DFT results

[rSCAN] HfTiN2 [#123] (remark: doubtful: it includes the strain energy of another functional's geometry): ΔEf = -1.97 eV atom⁻¹
[SevenNet-l3i5 (machine-learned potential)] Sr2ZnReO6 [#225]: ΔEf = -2.13 eV atom⁻¹
[PW91] Ga4ISe2S [#8] (remark: doubtful: it includes the strain energy of another functional's geometry): ΔEf = -0.35 eV atom⁻¹
[r2SCAN+rVV10] TiWAl2 [#123]: ΔEf = -0.17 eV atom⁻¹
[PBE+U] Gd3CoAu [#12]: ΔEf = -0.38 eV atom⁻¹
[rev-vdW-DF2] In2TeSe [#186]: ΔEf = -0.37 eV atom⁻¹
[PBE+D4] copper(II) selenide (CuSe) [#131]: ΔEf = 0.00 eV atom⁻¹; vs experiment: CuSe (P63/mmc): formation enthalpy = -41 kJ/mol (298 K, thermochemical tables)
[r2SCAN+rVV10] SnReS4 [#187]: ΔEf = -0.29 eV atom⁻¹